DFT results

[evGW0@r2SCAN] RbCsHOCl in P1, under biaxial strain of +0.75% in the (001) plane: theoretical bandgap = 6.02 eV
[DD-r2SCANH] ZrHfO₄ in I4̄m2: theoretical bandgap = 6.69 eV
[HLE17] MgCdZn2O4 in P-42m: theoretical bandgap = 2.24 eV
[hybrid DFT (HSE06)] Ga₂Sc₂Y₃N₇ in R3̄m, at the lattice parameters of Y₃Sc₂Al₂N₇: theoretical bandgap = 1.37 eV
[PBE0] wurtzite GaN in P6₃mc, under biaxial strain of +3% in the (101̄0) plane: theoretical bandgap = 3.37 eV [measured: unstrained GaN (2H, P63mc): band gap = 3.39 eV (direct)]
[r2SCAN+D3(BJ)] CdSnGeZnO4 in Pm, +4.5% shear strain between [010] and [001]: theoretical bandgap = 0.96 eV
[DFT (PBEsol)] L12 Ni3Sn in Pm-3m, +1.5% biaxial strain in the (001) plane: theoretical bandgap = 0.00 eV [measured: unstrained Ni3Sn (P63/mmc): band gap = 0 eV (a metal, no gap)]
[MN12-SX] Sb₂S₃ in R3̄m: theoretical bandgap = 1.00 eV [measured: Sb2S3 (orthorhombic stibnite, Pnma): band gap = 1.7 eV (single crystal, optical absorption)]